compound	symmetry	case	method	remark	highest zone-center phonon [cm-1]	measured
trigonal Zr3S5Te	P3m1	-	HSE06+D3(BJ)	without LO-TO splitting	363	-
tetragonal Rb2ZnGeSe4	I-42m	under biaxial strain of -1% in the (100) plane	DFT-PBEsol	without LO-TO splitting	280	-
tetragonal CdCuOS	P4/nmm	+1.5% biaxial (100) strain at constant perpendicular cell length	DFT-PBEsol	without LO-TO splitting	571	-
trigonal Fe2Co3Si	P-3m1	-	SevenNet-l3i5 (machine-learned potential)	without LO-TO splitting	303	-
tetragonal LiAgAl2Te4	I-4	-	PET-OMAD-S (machine-learned potential)	without LO-TO splitting	332	-
tetragonal WPd3	I4/mmm	under 2.5 GPa pressure	DFT-HSE06	without LO-TO splitting	237	-
rhombohedral La2NiAg	R3m	-	DFT-PBEsol	without LO-TO splitting	145	-
ilmenite-type magnesium metasilicate	-	-	DFT-HSE06	without LO-TO splitting	804	highest zone-centre phonon = 802 cm⁻¹ (powder, 293 K, Raman spectroscopy)